crystal; symmetry; functional; remark; result; expt.
Zn4CuLaSr3Na2Si5; R3m, No. 160; r²SCAN+rVV10; -; bulk elastic modulus 45 GPa; -
Th2GeC; R-3m, No. 166; r²SCAN+rVV10; -; bulk elastic modulus 119 GPa; -
BiBa3O5; C2/m, No. 12; r²SCAN+rVV10; -; "shear modulus G 28 GPa; Young modulus 75 GPa"; -
Ni12CaGe3As4; P-6, No. 174; PBEsol; -; average volume per atom 13.6 Å³/atom; -
Pt16Mg7Ca6; Fm-3m, No. 225; r²SCAN; -; magnetic moment 0.00 μ_B/atom; -
NaLiLa6Co4Zn2B4; P4mm; r²SCAN+rVV10; the magnetic order is undecided; magnetic moment 0.02 μ_B/atom; -
Nb2Mo3O14; Imm2; HSE06; -; computed band gap 2.53 eV; -
Be3ZnTe4 (11-21) surface; P3m1, No. 156; r²SCAN+rVV10; -; surface energy per unit area 0.50 J/m²; -
V4Sr7KO16TeBr; P1, No. 1; r²SCAN; -; "shear modulus G 18 GPa; Young modulus 47 GPa"; -
Al6Sr4O12S; I-43m, No. 217; r²SCAN+rVV10; -; average volume per atom 17.2 Å³/atom; -
Y4Pb3F18; P-421c, No. 114; r²SCAN; -; magnetic moment 0.00 μ_B/atom; -
IrNa2N; P3112, No. 151; r²SCAN; -; "shear modulus G 19 GPa; Young modulus 50 GPa"; -
antifluorite Li2S; Fm-3m; r²SCAN; -; computed band gap 3.88 eV; -
ErCs3As2 (010) surface; Pccm, No. 49; r²SCAN; -; surface energy per unit area 0.15 J/m²; -
Ti7Si3N9; P3m1; r²SCAN; -; "density 4.55 g/cm^3; decomposition energy ΔE_d (compound minus competing phases) 87 meV atom⁻¹; atomization energy per atom 6.31 eV/atom; DOS at the Fermi level 0.33 per eV per atom"; -
Zr2Ba3S7; Cmcm, No. 63; r²SCAN+rVV10; -; "shear modulus G 35 GPa; Young modulus 88 GPa"; Zr2Ba3S7 (P42/mnm): Young's modulus = 69 GPa (nanoindentation of a single crystal)